* AuH₂Rb (R-3m): r2SCAN elastic shear modulus 3 GPa, tensile modulus 8.3 GPa
* NaOH (sodium hydroxide) (P2₁/c): r2SCAN, of the electrons alone, at long wavelengths Δn 0.034, refractive index n 1.518; vs experiment: NaOH (orthorhombic, Cmcm): refractive index 1.457 (at 589 nm, least principal value)
* AlIr₂Zn (P4/mmm): PBEsol ρ 14.84 g/cc, total density of states (TDOS) at EF 0.22 per eV per atom
* GaSr (Cmcm): linear response in PBEsol total EPC strength 0.55
* La₃Li₄Na (P4/mmm): r2SCAN net magnetization 0.00 μ_B/atom
* Li2ThN2 (P-3m1), temperature: 300, carriers: holes, doping: 19: r2SCAN AMSET hole mobility along the second-best axis at 300 K 52 cm2/V·s, POP share of the total hole scattering rate at 300 K (pure crystal) 98 %, hole drift mobility μ computed using AMSET at a carrier density of 10¹⁹ cm⁻³ and 300 K 48 cm2/V·s, AMSET electrical conductivity at 300 K for a hole concentration of 10¹⁹ cm⁻³ 77 S/cm, figure of merit zT at 300 K and optimal hole doping, using an assumed value of κl 0.36, deformation potential constant for holes 1.7 eV
* AcAl₂LaO₆ (P4/mmm): r2SCAN net magnetization 0.00 μ_B/atom
* La2YbS4 (I-42d): r2SCAN net magnetization 0.00 μ_B/atom
* H₄LaNi₂ (Cmmm): r2SCAN net magnetization 0.00 μ_B/atom
* Zr3B2C2 (R-3m): r2SCAN ρ 6.36 g/cc, signed distance to the hull of all other phases (positive above) 37 meV per atom, cohesive energy 7.37 eV per atom, total density of states (TDOS) at EF 0.14 per eV per atom
* Al₃BS₆ (P1): HSE06 net magnetization 0.00 μ_B/atom
* Tl2O (P63/mmc): HSE06+D3 formation energy per atom -0.45 eV per atom; vs experiment: Tl2O (anti-CdCl2 type, R-3m): formation enthalpy -179 kJ/mol
* demicheleite-(Br) (bismuth sulfide bromide): r2SCAN+rVV10 position of the strongest Raman peak 292 1/cm, Raman scattering efficiency of the strongest peak above 50 cm⁻¹ 3215.3 10⁻⁹ per cm and steradian, total Raman scattering efficiency above 50 cm⁻¹ (excluding LO modes) 11615.7 10⁻⁹ per cm and steradian, integrated intensity of the dominant Raman line normalised to the sum over all lines above 50 cm⁻¹ (LO lines excluded) 28 %, maximum zone-center phonon frequency without the nonanalytic correction 297 1/cm; vs experiment: highest zone-centre phonon 287 cm⁻¹ (at room temperature, by Raman spectroscopy, on crystals)
* AcLiMo₃O₈ (P3m1): r2SCAN+U formation energy per atom -2.32 eV per atom
* BaPtV2O8 (C2/m): r2SCAN formation energy per atom -2.29 eV per atom
* AlIrLu (Pnma): r2SCAN volume 18.2 Å³/atom